First-principles data

Within r2SCAN meta-GGA, FrK₄Br₅ in Immm, #71 (+2.4% axial strain in the [010] direction) is found to have a static dielectric constant of 7.0.
Within PET-OMat-S (machine-learned potential), MgCoB in P4/nmm, #129 is found to have a shear modulus (VRH average) of 74.56 GPa, an E_VRH of 180.0 GPa, an elastic stiffness constant C11 of 239.5 GPa, an elastic stiffness constant C12 of 62.68 GPa, an elastic stiffness constant C13 of 64.97 GPa and an elastic stiffness constant C33 of 113.4 GPa.
Experimentally, unstrained Au (P63/mmc) has a volume of 17.77 Å³/atom (diffraction). hcp Au in P6₃/mmc, #194 (+0.5% axial strain in the [112̄0] direction) was studied in r²SCAN+D3(BJ), where its cell volume per atom equals 17.3 Å^3/atom.
Within HSE06+D3(BJ), GaAl₂Te₃ in C2/m, #12 is found to have a reciprocal of the direction-averaged inverse hole effective mass of 0.426 m₀, a shear modulus (VRH average) of 17.59 GPa, an E_VRH of 43.78 GPa and a Hill-averaged Poisson ratio of 0.244.
α-B in R3̄m, #166 (-1.5% axial strain in the [112̄0] direction) was studied in GGA-PBEsol, where its strain energy per atom equals 2.397 meV atom⁻¹ and its uniaxial stress σ (positive in tension) equals -7.165 GPa.
ZnCd3Te4 in Pmm2 was studied in GGA-PBEsol, where its cell volume per atom equals 32.5 Å^3/atom.
Within HSE06 hybrid DFT, ZrTaRu2 in P4/mmm (remark: without LO-TO splitting) is found to have a highest Γ-point phonon frequency of 225 1/cm.
Within GGA-PBEsol, Na₄CuNCl₂ in Immm, #71 (remark: without LO-TO splitting) is found to have a highest Γ-point phonon frequency of 725 1/cm.